AlB3N4 (Pm)
functional: rev-vdW-DF2
calculated band gap Eg: 2.74 eV

Li7NbO6 (R3)
functional: PET-OMAD-S (machine-learned potential)
elastic stiffness coefficient c44: 74.56 GPa
Poisson's ratio νH in the Hill approximation: 0.239
longitudinal acoustic velocity (polycrystalline average): 7.530 km s⁻¹
transverse elastic wave velocity in the polycrystal: 4.407 km s⁻¹
Debye temperature from elastic constants: 695.7 K

Sr2BiTaO6 (strontium bismuth tantalum oxide) (Pmm2), external pressure of 6 GPa
functional: vdW-DF2
remark: doubtful
hole effective mass mh* harmonically averaged over directions: 1.093 m₀

hexagonal WN (P-6m2), +1.2% axial strain in the [1-100] direction
functional: PET-MAD-S 1.6 (machine-learned potential)
V/N: 10.2 Å³/atom
observed: unstrained WN (P-6m2): volume 10.23 Å³/atom (diffraction)

FeAsO4 (Cmcm)
functional: MACE-MPA-0 (machine-learned potential)
Voigt–Reuss–Hill shear modulus: 48.74 GPa
Young's modulus (Voigt–Reuss–Hill average): 122.5 GPa

Cd-Ta compound Cd3Ta (I4/mmm), external pressure of 8 GPa
functional: DFT-PBE
V/N: 18.8 Å³/atom

WReS3Te, sheet
functional: DFT-PBEsol
electronic density of states near the Fermi level (within about 0.2 eV): 0.524 states/eV per atom

ordered W0.25Mo0.75Se2 (Imm2)
functional: r2SCAN+rVV10
remark: doubtful: it includes the strain energy of another functional's geometry
formation energy from the elements: -0.71 eV atom⁻¹

matlockite-type SrFCl (P4/nmm), +1.2% biaxial strain in the (001) plane
functional: DFT-PBEsol
electron effective mass: 0.55 m₀

NbW2MoS8 (niobium tungsten molybdenum sulfide) (P3m1)
functional: GFN1-xTB (tight binding)
electronic density of states near the Fermi level (within about 0.4 eV): 0.252 states/eV per atom
Voigt–Reuss–Hill shear modulus: 21.90 GPa
Young's modulus (Voigt–Reuss–Hill average): 58.39 GPa
elastic stiffness coefficient c11: 167.0 GPa
elastic stiffness coefficient c12: 39.91 GPa
elastic stiffness coefficient c13: 13.92 GPa

WTi3O8 (tungsten titanium oxide) (Cm), (001) in-plane biaxial strain of -2.4%
functional: DFT (LDA)
calculated band gap Eg: 0.00 eV

ordered ZnS0.5Te0.5 (P3m1)
functional: DFT-HSE06
calculated Eg (direct): 1.166 eV

Cd2ZnS3 (I-4m2)
functional: PET-MAD-S 1.6 (machine-learned potential)
elastic stiffness coefficient c44: 28.63 GPa
Poisson's ratio νH in the Hill approximation: 0.356
longitudinal acoustic velocity (polycrystalline average): 4.464 km s⁻¹
transverse elastic wave velocity in the polycrystal: 2.109 km s⁻¹
Debye temperature from elastic constants: 247.4 K

HfZr2TaSe8 (hafnium zirconium tantalum selenide) (C2/m)
functional: TPSS
remark: doubtful: it includes the strain energy of another functional's geometry
formation energy from the elements: -1.22 eV atom⁻¹

ordered Ga0.6In0.4N (R-3m)
functional: MACE-MPA-0 (machine-learned potential)
formation energy from the elements: 0.12 eV atom⁻¹

Cd4PTe2Br (Pmm2), +0.8% uniaxial strain along [100]
functional: HSE03
calculated band gap Eg: 0.87 eV